Calculated properties

Task: estimate the MACE-MPA-0 (machine-learned potential) result for a (010) slab of brannerite-type thorium titanate (5.7-Å-thick slab).
Answer: surface energy per unit area 0.90 J m-2

Q: What does r2SCAN give for the (100) surface of TiVO4 (Cmmm) (12.9 Å film) (remark: doubtful: it includes the strain energy of another functional's geometry)?
A: The surface energy per unit area is 0.31 J m-2.

Task: estimate the LDA result for a (110) slab of Al4Ni3Pt (P4/mmm) (6.1-Å-thick slab) (remark: doubtful: it includes the strain energy of another functional's geometry).
Answer: surface energy per unit area 1.93 J m-2

Task: estimate the PBEsol result for a (110) slab of CsCl-type rubidium bromide (Pm-3m) (11.5-Å-thick slab).
Answer: surface energy per unit area 0.17 J m-2

Task: estimate the PET-OMAD-S (machine-learned potential) result for the (110) surface of AlSb (F-43m) (11.0 Å film).
Answer: surface energy per unit area 0.61 J m-2

Q: What does MS2 give for a (11-20) slab of wurtzite indium nitride (7.1-Å-thick slab) (remark: doubtful: it includes the strain energy of another functional's geometry)?
A: The surface energy per unit area is 1.41 J m-2.

Task: estimate the PBEsol result for a (11-20) slab of ZrBaPI (R3m) (8.1-Å-thick slab).
Answer: surface energy per unit area 0.58 J m-2

Task: estimate the MACE-MPA-0 (machine-learned potential) result for a (110) slab of RhCo (P4/mmm) (7.5-Å-thick slab).
Answer: surface energy per unit area 2.33 J m-2

Task: estimate the rVV10 result for a (001) slab of nickel monosilicide (NiSi) (Pmmn) (4.7-Å-thick slab) (remark: doubtful: it includes the strain energy of another functional's geometry).
Answer: surface energy per unit area 1.63 J m-2

Task: estimate the PBE result for a (11-20) slab of MoSiC2 (P63mc) (7.8-Å-thick slab).
Answer: surface energy per unit area 1.82 J m-2

Q: What does PBE give for the (010) surface of CaTi2O5 (Pmmn) (17.6 Å film)?
A: The surface energy per unit area is 0.63 J m-2.

Task: estimate the PET-OMat-S (machine-learned potential) result for a (11-20) slab of WSiC2 (R3m) (6.2-Å-thick slab).
Answer: surface energy per unit area 1.94 J m-2

Q: What does PBEsol give for a (100) slab of tetragonal zirconia (9.0-Å-thick slab)?
A: The surface energy per unit area is 1.51 J m-2.
Experimentally, ZrO2 (tetragonal, P42/nmc) has a mean surface energy of 0.9 J/m² (nanostructure, surface enthalpy, nanocrystalline samples, area from XRD crystallite size, oxide melt solution calorimetry).

Q: What does MACE-MPA-0 (machine-learned potential) give for the (100) surface of KZnBi (P4/nmm) (4.7 Å film)?
A: The surface energy per unit area is 0.26 J m-2.

Task: estimate the spline MEAM (force field) result for the (001) surface of Mo (Im-3m) (9.5 Å film).
Answer: surface energy per unit area 2.88 J m-2
Experiment gives Mo (Im-3m) a mean surface energy of 3 J/m².

Q: What does LDA give for a (101) slab of CuAl2-type RhZr2 (10.5-Å-thick slab) (remark: doubtful: it includes the strain energy of another functional's geometry)?
A: The surface energy per unit area is 2.01 J m-2.